When TaNbBi2 (Imm2, #44) is calculated with PBEsol, the formation energy is 0.46 eV per atom.
We ran PBE on In3PAs2 (P3m1, #156) (ε = +2% along [0001], all other strain components zero) (remark: without LO-TO splitting) and found that its highest zone-center phonon is 282 cm⁻¹.
When layered perovskite KLaTiO4 (biaxially strained by -1.6% in the (001) plane) is calculated with r2SCAN, the hole mass (harmonic mean over directions) is 4.183 m_e, the energy relative to the unstrained cell is 4.212 meV/atom and the mean in-plane stress, positive in tension is -2.851 GPa.
When Al2AsSb (P3m1, #156) is calculated with r2SCAN, the lowest optical phonon at the zone centre (negative if imaginary) is 61.63 cm⁻¹.
We ran PBE on GeSiO4 (P6_3, #173) and found that its calculated smallest direct gap is 4.277 eV.
When NbMnFe4 (P-6m2) (+2% biaxial strain in the (0001) plane) is calculated with PBE, the magnetic moment is 1.74 μB per atom.
When LiCaSnNbO6 (F-43m, #216) is calculated with HSE06@PBE, the calculated smallest direct gap is 5.556 eV.
We ran r2SCAN on Cd7SeSTe5 (Cm, #8) (lattice fixed to that of Hg7SeSTe5) and found that its calculated smallest direct gap is 0.895 eV.
When MoSTe (R3m, #160) (biaxially strained by -1.5% in the (0001) plane) is calculated with LDA, the volume is 20.0 Å³ per atom.
When Ga3PAs2 (Cm, #8) (-2.4% uniaxial strain parallel to [001]) is calculated with PBE+D3(BJ), the hole mass (harmonic mean over directions) is 0.155 m_e, the energy relative to the unstrained cell is 3.885 meV/atom and the uniaxial stress, positive in tension is -2.265 GPa.
We ran HSE06 on Al4PAs3 (Amm2, #38) (biaxially strained by -2.4% in the (001) plane) and found that its calculated band gap is 1.83 eV.
When WO3 (tungsten trioxide) (P4/nmm, #129) is calculated with AM05, the volume is 14.0 Å³ per atom. In the lab, it shows a volume of 13.83 Å³/atom (diffraction).
When Ru4GeC3 (R3m, #160) is calculated with SevenNet-l3i5 (machine-learned potential), the bulk modulus is 144 GPa.
We ran CHGNet 0.3.0 (machine-learned potential) on TiWO4 (Cmmm, #65) (remark: doubtful: it relaxed to a cell whose proportions differ from the given one's by over 8%) and found that its volume is 11.5 Å³ per atom.
We ran r2SCAN on ferroelectric LiNbO3 (R3c) (-1.5% uniaxial strain along [11-20]) and found that its volume is 10.5 Å³ per atom. Experiment gives unstrained LiNbO3 (R3c) a volume of 10.63 Å³/atom (293 K, diffraction).
When V2TaNbC4 (C2/m) is calculated with PBEsol, the density of states within about 0.2 eV of the Fermi level is 0.423 states/eV per atom.